Computed values

formula  symmetry  case  functional  result  experiment
orthorhombic LiMgN  -  -  HSE12  calculated Eg 3.84 eV  LiMgN (alloy, Fm-3m): band gap 3.2 eV (photoacoustic spectroscopy)
Zr3Ti3Ge2P  P-62m, #189  -  BEEF-vdW  formation energy from the elements -0.91 eV/atom  -
Co2NbSi2  I4/mmm, #139  (100) biaxial strain, ε∥ = +2.4%, ε⊥ = 0  SevenNet-l3i5 (machine-learned potential)  lowest ω_opt(Γ) (< 0 if imaginary) 133.2 1/cm  -
BiSbSSe2  P3m1, #156  fixed InSbSSe2 cell  evGW@r²SCAN  calculated Eg 0.33 eV  -